Relaxed structures from a DFT study of interstitial Cu in C (Fd-3m); neutral

They can include metastable forms, forms that only their symmetry keeps from distorting, and reference structures, such as a clean host or a free molecule. Many lattices were held, and may come from another functional.

A supercell with the defect (64 C and 1 Cu atoms, net moment 1 μB), relaxed in r2SCAN:
65
Lattice="0 0 7.1222 0 -7.1222 0 7.1222 0 0" pbc="T T T"
C 4.003 -6.655 0.445
C 2.251 -4.899 0.428
C 5.452 -4.591 0.357
C 2.237 -1.354 0.448
C 0.512 -6.844 0.532
C 3.949 -3.063 0.456
C 0.38 -3.046 0.471
C 5.766 -1.324 0.454
C 3.123 -5.781 1.342
C 1.308 -4.022 1.322
C 3.092 -2.215 1.335
C 4.897 -0.427 1.336
C 4.801 -3.937 1.408
C 6.664 -2.193 1.376
C 1.393 -0.513 1.367
C 6.826 -5.987 1.55
C 2.251 -6.687 2.233
C 3.993 -4.889 2.246
C 2.21 -3.126 2.216
C 5.774 -3.102 2.25
C 4.004 -1.329 2.224
C 5.793 -6.712 2.265
C 0.474 -4.938 2.27
C 0.448 -1.355 2.256
C 1.375 -5.796 3.132
C 4.908 -5.785 3.118
C 3.113 -4.011 3.106
C 6.677 -4.016 3.116
C 1.33 -2.246 3.12
C 4.893 -2.213 3.128
C 6.679 -0.483 3.136
C 3.131 -0.447 3.121
C 0.458 -6.719 3.981
C 4.026 -6.671 4.001
C 2.262 -4.896 3.981
C 5.799 -4.896 4.002
C 0.443 -3.126 4.003
C 3.996 -3.111 3.996
C 2.229 -1.35 4.002
C 5.792 -1.334 4.016
C 6.725 -5.819 4.832
C 3.132 -5.787 4.864
C 1.374 -4.005 4.854
C 4.886 -3.993 4.877
C 3.111 -2.222 4.899
C 6.67 -2.216 4.879
C 1.346 -0.469 4.89
C 4.904 -0.433 4.903
C 0.665 -5.043 5.558
C 3.966 -4.88 5.745
C 5.726 -3.027 5.729
C 2.29 -6.728 5.76
C 5.797 -6.661 5.788
C 2.21 -3.113 5.785
C 0.442 -1.348 5.78
C 3.996 -1.312 5.789
C 1.499 -5.84 6.603
C 4.804 -5.715 6.653
C 3.099 -3.983 6.669
C 1.315 -2.227 6.678
C 4.846 -2.171 6.668
C 3.133 -0.455 6.674
C 6.683 -0.487 6.695
C 6.399 -3.689 6.779
Cu 6.913 -5.291 7.051

A supercell with the defect (216 C and 1 Cu atoms, net moment 1 μB), relaxed in r2SCAN:
217
Lattice="0 0 10.6834 0 -10.6834 0 10.6834 0 0" pbc="T T T"
C 4.021 -10.249 0.444
C 7.56 -10.211 0.449
C 2.266 -8.473 0.43
C 5.775 -8.447 0.446
C 9.001 -8.148 0.352
C 4.001 -6.672 0.443
C 2.214 -4.9 0.445
C 5.76 -4.873 0.447
C 0.444 -3.12 0.449
C 4.01 -3.124 0.448
C 7.555 -3.102 0.448
C 5.791 -1.331 0.446
C 0.524 -10.411 0.523
C 0.371 -6.59 0.473
C 7.488 -6.606 0.459
C 9.32 -4.861 0.452
C 2.268 -1.38 0.452
C 9.345 -1.347 0.453
C 3.134 -9.359 1.341
C 6.666 -9.335 1.345
C 1.312 -7.583 1.329
C 4.887 -7.562 1.338
C 3.104 -5.791 1.333
C 6.631 -5.747 1.342
C 1.33 -4.008 1.343
C 4.885 -4.001 1.337
C 8.441 -3.987 1.344
C 3.136 -2.249 1.34
C 6.674 -2.217 1.339
C 10.24 -2.235 1.347
C 4.905 -0.447 1.339
C 8.463 -0.436 1.338
C 8.345 -7.488 1.409
C 10.214 -5.733 1.377
C 1.407 -0.529 1.367
C 10.397 -9.564 1.56
C 2.255 -10.258 2.242
C 5.787 -10.235 2.23
C 4.009 -8.461 2.229
C 2.213 -6.685 2.219
C 5.768 -6.667 2.233
C 0.433 -4.877 2.25
C 3.997 -4.899 2.227
C 7.552 -4.881 2.233
C 2.23 -3.128 2.232
C 5.783 -3.112 2.229
C 9.342 -3.112 2.237
C 4.018 -1.344 2.23
C 7.567 -1.329 2.227
C 9.353 -10.281 2.273
C 0.478 -8.504 2.286
C 7.535 -8.444 2.258
C 9.325 -6.657 2.251
C 0.46 -1.372 2.252
C 4.899 -9.348 3.121
C 8.456 -9.347 3.126
C 3.113 -7.573 3.116
C 6.656 -7.562 3.136
C 10.231 -7.579 3.123
C 1.326 -5.79 3.117
C 4.884 -5.784 3.119
C 8.446 -5.772 3.135
C 3.113 -4.014 3.119
C 6.67 -3.998 3.122
C 10.233 -3.998 3.134
C 1.342 -2.247 3.132
C 4.901 -2.228 3.12
C 8.456 -2.223 3.124
C 3.135 -0.456 3.126
C 6.68 -0.441 3.119
C 1.376 -9.36 3.159
C 10.24 -0.485 3.157
C 0.456 -10.254 4.026
C 4.019 -10.244 4.011
C 7.569 -10.238 4.011
C 2.247 -8.467 4.025
C 5.781 -8.454 4.014
C 9.346 -8.461 4.012
C 0.441 -6.683 4.007
C 4 -6.678 4.004
C 7.557 -6.671 4.016
C 2.223 -4.904 4.007
C 5.78 -4.894 4.008
C 9.341 -4.889 4.018
C 0.445 -3.125 4.02
C 4.007 -3.12 4.008
C 7.564 -3.111 4.01
C 9.352 -1.356 4.03
C 2.234 -1.346 4.012
C 5.792 -1.336 4.008
C 3.134 -9.353 4.902
C 10.242 -9.354 4.901
C 6.68 -9.347 4.899
C 1.339 -7.572 4.897
C 4.894 -7.568 4.893
C 8.455 -7.566 4.899
C 3.112 -5.79 4.895
C 6.669 -5.781 4.899
C 10.235 -5.788 4.898
C 1.335 -4.016 4.9
C 4.894 -4.006 4.898
C 8.453 -4 4.902
C 3.121 -2.233 4.899
C 6.678 -2.223 4.9
C 10.24 -2.24 4.907
C 1.345 -0.459 4.903
C 4.906 -0.448 4.899
C 8.46 -0.447 4.902
C 2.24 -10.248 5.782
C 5.796 -10.238 5.785
C 9.353 -10.243 5.787
C 0.451 -8.462 5.783
C 4.02 -8.46 5.778
C 7.568 -8.455 5.787
C 2.228 -6.68 5.782
C 5.78 -6.673 5.782
C 9.346 -6.675 5.785
C 0.444 -4.9 5.786
C 4.003 -4.899 5.785
C 7.561 -4.89 5.786
C 2.228 -3.126 5.786
C 5.787 -3.114 5.787
C 9.348 -3.115 5.791
C 0.45 -1.354 5.783
C 4.013 -1.341 5.786
C 7.57 -1.333 5.79
C 1.351 -9.359 6.658
C 4.904 -9.348 6.665
C 8.462 -9.344 6.677
C 3.135 -7.571 6.655
C 6.669 -7.561 6.667
C 10.241 -7.565 6.672
C 1.334 -5.789 6.673
C 4.891 -5.784 6.675
C 8.451 -5.778 6.669
C 3.115 -4.011 6.676
C 6.673 -4 6.677
C 10.234 -4.002 6.671
C 1.34 -2.238 6.674
C 4.9 -2.227 6.677
C 8.458 -2.221 6.68
C 3.126 -0.454 6.673
C 10.247 -0.467 6.659
C 6.684 -0.443 6.678
C 0.458 -10.28 7.524
C 2.266 -8.46 7.528
C 9.342 -4.877 7.55
C 4.027 -10.245 7.553
C 7.57 -10.229 7.567
C 5.777 -8.454 7.551
C 9.359 -8.452 7.561
C 0.444 -6.675 7.559
C 4.003 -6.676 7.561
C 7.553 -6.666 7.551
C 2.222 -4.9 7.566
C 5.779 -4.89 7.563
C 0.445 -3.12 7.564
C 4.008 -3.121 7.565
C 7.565 -3.105 7.566
C 2.236 -1.355 7.559
C 5.794 -1.334 7.566
C 9.353 -1.334 7.568
C 3.151 -9.363 8.433
C 10.285 -9.382 8.393
C 6.655 -9.336 8.434
C 1.378 -7.57 8.412
C 4.891 -7.562 8.448
C 8.437 -7.546 8.435
C 10.224 -5.755 8.428
C 1.354 -0.475 8.443
C 3.109 -5.787 8.458
C 6.662 -5.772 8.452
C 1.332 -4.008 8.455
C 4.892 -4.003 8.456
C 8.447 -3.989 8.452
C 3.124 -2.238 8.455
C 6.678 -2.217 8.458
C 10.241 -2.23 8.455
C 4.908 -0.45 8.453
C 8.463 -0.434 8.464
C 0.665 -8.615 9.123
C 2.307 -10.309 9.319
C 5.787 -10.233 9.342
C 4.015 -8.459 9.338
C 7.51 -8.434 9.307
C 2.218 -6.682 9.347
C 5.766 -6.661 9.341
C 9.271 -6.568 9.279
C 0.432 -4.887 9.34
C 3.997 -4.894 9.346
C 7.529 -4.852 9.343
C 2.227 -3.125 9.346
C 5.782 -3.106 9.348
C 9.342 -3.108 9.347
C 0.456 -1.356 9.344
C 4.029 -1.356 9.345
C 9.362 -10.22 9.352
C 7.571 -1.324 9.352
C 1.507 -9.423 10.165
C 4.899 -9.347 10.236
C 8.362 -9.272 10.213
C 3.125 -7.565 10.233
C 6.639 -7.539 10.233
C 1.308 -5.781 10.236
C 4.882 -5.775 10.237
C 8.387 -5.709 10.228
C 3.111 -4.011 10.239
C 6.653 -3.981 10.238
C 10.228 -3.996 10.239
C 1.346 -2.242 10.241
C 4.904 -2.23 10.237
C 8.452 -2.221 10.242
C 3.16 -0.487 10.234
C 6.679 -0.434 10.24
C 9.936 -7.23 10.335
C 10.254 -0.49 10.255
Cu 10.52 -8.786 10.662

A supercell with the defect (64 C and 1 Cu atoms, net moment 1 μB), relaxed in HSE06 with r2SCAN's correction to the forces for the k-mesh:
65
Lattice="0 0 7.0868 0 -7.0868 0 7.0868 0 0" pbc="T T T"
C 3.982 -6.622 0.446
C 2.238 -4.876 0.43
C 5.417 -4.562 0.355
C 2.225 -1.347 0.448
C 0.517 -6.806 0.524
C 0.378 -3.029 0.471
C 3.929 -3.048 0.456
C 5.737 -1.316 0.454
C 3.105 -5.75 1.341
C 1.297 -3.999 1.318
C 3.073 -2.202 1.333
C 4.869 -0.423 1.334
C 4.771 -3.912 1.41
C 6.627 -2.178 1.373
C 1.385 -0.51 1.365
C 6.791 -5.959 1.545
C 2.238 -6.653 2.225
C 3.972 -4.865 2.239
C 2.197 -3.111 2.206
C 5.744 -3.085 2.242
C 0.445 -1.346 2.247
C 3.982 -1.322 2.215
C 5.762 -6.68 2.256
C 0.471 -4.911 2.262
C 1.365 -5.765 3.122
C 4.881 -5.754 3.106
C 3.093 -3.988 3.095
C 6.641 -3.994 3.104
C 1.321 -2.233 3.108
C 4.865 -2.198 3.117
C 6.643 -0.478 3.124
C 3.113 -0.443 3.11
C 0.454 -6.685 3.963
C 4.005 -6.638 3.984
C 2.248 -4.871 3.965
C 5.769 -4.871 3.986
C 0.44 -3.111 3.986
C 3.973 -3.095 3.978
C 2.217 -1.343 3.984
C 5.761 -1.326 3.998
C 3.112 -5.757 4.845
C 6.687 -5.788 4.814
C 1.366 -3.983 4.834
C 4.858 -3.971 4.856
C 3.093 -2.209 4.879
C 6.635 -2.203 4.857
C 1.336 -0.464 4.869
C 4.877 -0.428 4.883
C 0.661 -5.02 5.537
C 2.279 -6.697 5.732
C 3.944 -4.855 5.718
C 5.692 -3.008 5.697
C 5.767 -6.626 5.763
C 2.198 -3.097 5.759
C 0.439 -1.341 5.752
C 3.975 -1.305 5.761
C 1.486 -5.818 6.579
C 4.778 -5.685 6.623
C 3.081 -3.962 6.64
C 1.306 -2.214 6.649
C 4.82 -2.159 6.638
C 3.115 -0.452 6.646
C 6.649 -0.48 6.664
C 6.357 -3.662 6.751
Cu 6.873 -5.252 7.026

A supercell with the defect (64 C and 1 Cu atoms, net moment 1 μB), relaxed in PBEsol with r2SCAN's correction to the forces for the k-mesh:
65
Lattice="0 0 7.1099 0 -7.1099 0 7.1099 0 0" pbc="T T T"
C 3.993 -6.644 0.449
C 2.241 -4.889 0.434
C 5.44 -4.576 0.371
C 2.233 -1.351 0.45
C 0.522 -6.825 0.531
C 3.944 -3.058 0.458
C 0.386 -3.045 0.474
C 5.758 -1.322 0.457
C 3.113 -5.768 1.347
C 1.302 -4.011 1.322
C 3.085 -2.208 1.339
C 4.886 -0.423 1.338
C 4.788 -3.923 1.423
C 6.652 -2.187 1.378
C 1.391 -0.51 1.373
C 6.807 -5.958 1.539
C 2.246 -6.673 2.234
C 3.983 -4.88 2.25
C 2.205 -3.12 2.215
C 3.997 -1.325 2.224
C 5.782 -6.696 2.261
C 0.471 -4.92 2.263
C 5.764 -3.092 2.253
C 0.447 -1.351 2.254
C 1.368 -5.782 3.128
C 4.896 -5.771 3.117
C 3.104 -3.999 3.107
C 6.663 -4.003 3.116
C 1.327 -2.238 3.12
C 4.882 -2.204 3.13
C 6.666 -0.477 3.131
C 3.123 -0.442 3.122
C 0.458 -6.707 3.972
C 4.017 -6.659 3.998
C 2.255 -4.885 3.978
C 5.788 -4.886 3.998
C 0.442 -3.118 4
C 3.988 -3.104 3.994
C 2.225 -1.346 3.998
C 5.781 -1.329 4.011
C 6.711 -5.808 4.82
C 3.121 -5.774 4.862
C 1.371 -3.992 4.85
C 4.877 -3.984 4.876
C 3.104 -2.215 4.896
C 6.658 -2.21 4.875
C 1.342 -0.464 4.886
C 4.89 -0.432 4.897
C 0.672 -5.039 5.545
C 3.956 -4.868 5.739
C 5.716 -3.021 5.726
C 2.284 -6.714 5.755
C 5.783 -6.657 5.773
C 2.207 -3.104 5.779
C 0.443 -1.347 5.772
C 3.988 -1.31 5.781
C 1.489 -5.828 6.608
C 4.784 -5.704 6.649
C 3.09 -3.973 6.663
C 1.313 -2.222 6.673
C 4.838 -2.167 6.661
C 3.124 -0.453 6.669
C 6.672 -0.49 6.685
C 6.396 -3.681 6.782
Cu 6.838 -5.335 6.988
